Calculations on trigonal Ba3ZrTi2O9 in P-3m1 with HSE06 yield a calculated widest DOS gap near the Fermi level E_F of 3.595 eV and a calculated energy of the lowest unoccupied state relative to the highest occupied state of 3.595 eV.
With r2SCAN, we obtain for Y substituting for Cr in Cr in Im-3m (1 in 32) an a of 2.862 angstrom, an average of the 8 shortest interatomic distances from the doping site of 2.607 angstrom and a change in average atomic volume of 3.455 %.
With r2SCAN, we obtain for the trigonal InBP2(11-20) surface in P3m1 (film 9.0 angstroms in thickness) an average nearest-neighbor distance of 2.156 angstrom, a slab thickness between the outermost nuclei of 8.910 angstrom and a shortest interatomic contact of 1.849 angstrom.
With PBEsol, we obtain for a neutral vanadium-on-germanium antisite in cubic V6IrGe in Pm-3 (supercell of 32 atoms) a N(E) within ~0.4 eV of E_F of 0.974 states/eV per atom.
With HSE06, we obtain for MgNi2Te3 in P6322 a calculated energy gap of 0.00 eV.
Calculations on the orthorhombic BaMgY2O5(100) surface in Immm (film 3.8 angstroms in thickness) with PBEsol yield an ionization energy of 4.27 eV.
With r2SCAN, we obtain for a neutral Si vacancy (site 3 of 4) in Ti3PtSi4 in Pm (32-atom cell, from the pure elements) an energy of formation of 0.79 eV.
With r2SCAN, we obtain for Pb5HgTe6 in C2/m a cell volume per atom of 33.8 A^3/atom.
With r2SCAN, we obtain for γ-MnO2 in C2/m (remark: not the ground state) a largest local magnetic moment (spin contribution) of 2.651 μ_B. When MnO2 (P42/mnm) is measured, the ordered moment is 2.34 μB (for Mn).
With r2SCAN, we obtain for a manganese dopant on a zinc site (Mn_Zn) in cubic Cu6ZnO8 in Fm-3m (sublattice concentration 1/4) (remark: doubtful: the cells may be in different spin or electronic states, so their differences needn't come from the stated change) a substitutional energy of -1.91 eV.
With r2SCAN+D3(BJ)-ATM, we obtain for a 2D sheet of ordered MoS0.5SeTe0.5 (remark: doubtful) a conduction band minimum below the vacuum level of 4.12 eV.
With r2SCAN, we obtain for the (10-10) surface of α-UO3 in P-3m1 (13.0 Å film) a surface energy γ of 0.72 J m⁻².
With r2SCAN+D4, we obtain for Sb2OS2 in P4/nmm an onset of the high-absorption region (α ≥ 10/μm) of 0.748 eV, a power reflection coefficient at 589 nm of 51.77 %, a refractive index at 589 nm of 3.242, a 589 nm extinction coefficient of 2.983, a refractive index at 193 nm of 1.188 and a 193 nm extinction coefficient of 2.301. Experiment gives Sb2OS2 (kermesite, P-1) a refractive index of 2.75 (at 589 nm, anisotropic crystal).
Calculations on Ta2GaC MAX phase in P63/mmc with r2SCAN yield a N(E) within ~0.4 eV of E_F of 0.325 states/eV per atom.
With r2SCAN+D3(BJ), we obtain for a 2D sheet of orthorhombic ScTeI in Pmmn (2-layer slab) (remark: doubtful) a CBM effective mass of 1.46 m₀.
With r2SCAN+rVV10, we obtain for an iodine dopant on a sulfur site (I_S) in 2H-NbS2 (sublattice concentration 1/16) an a of 3.359 angstrom, a unit cell dimension c of 12.36 angstrom, an average of the 3 shortest interatomic distances from the doping site of 2.852 angstrom and a change in average atomic volume of 3.982 %.